Calculated properties

Within rMS-RPBEl, Sc2Se (P63/mmc) is found to have a volume of 23.4 Å³/atom.
HfNbW2C4 (Pmm2) was studied in PET-OMAD-S (machine-learned potential), where its volume equals 10.9 Å³/atom.
half-Heusler ErPtBi (+2% biaxial strain in the (001) plane) was studied in r2SCAN meta-GGA, where its volume equals 25.4 Å³/atom.
Al4NPAs2 (Amm2) was studied in PET-MAD-S 1.6 (machine-learned potential), where its volume equals 18.6 Å³/atom.
Within DFT (PBEsol), WFe2ScN (P4/mmm) is found to have a volume of 12.2 Å³/atom.
La2Sc2AlN5 (R3m) was studied in BEEF-vdW, where its volume equals 13.6 Å³/atom.
Measurements on ZrAl3 (I4/mmm) find a volume of 17.34 Å³/atom (diffraction). Within r²SCAN+SOC, L12 zirconium trialuminide (Pm-3m) is found to have a volume of 17.0 Å³/atom.
TaTiSi (I4/mmm) was studied in HSE06 hybrid DFT, where its volume equals 15.5 Å³/atom.
Within EAM (force field), Pd2AuCu (P4/mmm) is found to have a volume of 14.6 Å³/atom.
LaNb2Ru3 (P4/mmm) (+2.4% biaxial strain in the (100) plane) was studied in DFT (PBEsol), where its volume equals 18.1 Å³/atom.
Within r²SCAN0, Al3P2Sb (P-4m2) is found to have a volume of 23.0 Å³/atom.
Ti2Ru2C3N (Cmmm) was studied in PET-MAD-S 1.6 (machine-learned potential), where its volume equals 10.1 Å³/atom.